First-principles data

Sn5Ge3O8 (space group P4mm), P4mm order with 33% unlike pairs by HSE06@PBE -> theoretical electronic band gap 1.26 eV
KLaHf2O6 (space group Amm2) by SCAN -> theoretical electronic band gap 4.03 eV
MgO (space group Fm-3m, No. 225) by DFT (LDA) -> theoretical electronic band gap 4.60 eV [measured: band gap 7.7 eV (direct, optical)]
ScInAl2As4 (space group I4/mmm, No. 139) by DFT (r2SCAN) -> theoretical electronic band gap 0.00 eV
TiSn2S5Se (space group P3m1, No. 156), +0.75% [0001] uniaxial strain by HSEsol (remark: doubtful: the step to a band edge, which was taken from another method's bands, may not hold here) -> theoretical electronic band gap 0.66 eV
Ge3As4 (space group P31c, No. 159) by DFT (r2SCAN) -> theoretical electronic band gap 0.31 eV
corundum-type In2O3 (space group R-3c, No. 167) by HSE06@PBE -> theoretical electronic band gap 2.64 eV [measured: optical gap 3.7 eV (corundum (α))]
ordered In0.75Ga0.25Te0.5S0.5 (space group P3m1, No. 156) by PBE0@PBE -> theoretical electronic band gap 1.67 eV
BaPbO3 (space group Pm-3m, No. 221), in the unit cell of BaMoO3 by SCAN -> theoretical electronic band gap 0.00 eV
BaPbSr2Hf4O12 (space group I4/mmm, No. 139), at p = 5 GPa by PBE0@PBE -> theoretical electronic band gap 5.74 eV
ordered In0.5Ga0.5P (space group P3m1, No. 156) by HSEsol -> theoretical electronic band gap 1.24 eV [measured: In0.5Ga0.5P (alloy, F-43m): band gap 1.9 eV (298 K, direct, random alloy (disordered Ga/In))]
Al2O3 (space group R3m, No. 160), uniaxial strain ∥ [0001]: +2.4%, transverse dimensions constant by DFT-PBE -> theoretical electronic band gap 3.87 eV [measured: unstrained Al2O3 (α, R-3c): band gap 8.8 eV (direct)]
WMoS4 (space group P-6m2), +1.5% biaxial strain in the (0001) plane by DFT (LDA) -> theoretical electronic band gap 0.67 eV [measured: unstrained WMoS4 (alloy, P63/mmc): band gap 1.4 eV (photoluminescence at ambient conditions)]
wurtzite BP (space group P63mc, No. 186), +2% (0001) biaxial strain, out-of-plane dimension fixed by GFN1-xTB (tight binding) -> theoretical electronic band gap 2.58 eV [measured: unstrained BP (F-43m): band gap 2.0 eV (298 K)]
Cs2PbMgBr6 (space group Pmm2, No. 25) by HSE06@PBE -> theoretical electronic band gap 2.47 eV
cubic SrF2 by DFT-PBE -> theoretical electronic band gap 6.74 eV
wurtzite SiC, uniaxial strain ∥ [1-100]: +2.4%, transverse dimensions constant by GW (G0W0 from PBE) -> theoretical electronic band gap 3.14 eV [measured: unstrained SiC (2H, P63mc): band gap 3.3 eV]
ordered Cd0.5Zn0.5O (space group P3m1, No. 156), +1.5% (0001) biaxial strain by DFT-PBE (remark: doubtful: the gap is so narrow that the bands may be crossed or inverted) -> theoretical electronic band gap 0.06 eV
Nb2CrSi6 (space group C222, No. 21) by revPBE -> theoretical electronic band gap 0.00 eV
VMoC (space group P3m1, No. 156), +0.5% (11-20) biaxial strain by optB88-vdW -> theoretical electronic band gap 0.00 eV [measured: unstrained VMoC (hexagonal): band gap 0 eV (a metal, no gap)]
GeHf2O6 (space group C222, No. 21) by hybrid DFT (HSE06) -> theoretical electronic band gap 5.96 eV
AgSbSe2 (space group P3m1, No. 156), at p = 2 GPa by DFT (r2SCAN) -> theoretical electronic band gap 0.55 eV [measured: AgSbSe2 (rocksalt (B1), Fm-3m) at ambient pressure: band gap 0.6 eV]
half-Heusler TaFeSb (space group F-43m, No. 216) by DFT-PBE -> theoretical electronic band gap 0.87 eV [measured: band gap 0.53 eV (room-temperature FTIR reflectance)]
B1 LiCl, +3% (111) biaxial strain, out-of-plane dimension fixed by DFT-PBE -> theoretical electronic band gap 6.10 eV [measured: unstrained LiCl (rock salt, Fm-3m): band gap 9.4 eV (mostly low-temperature values)]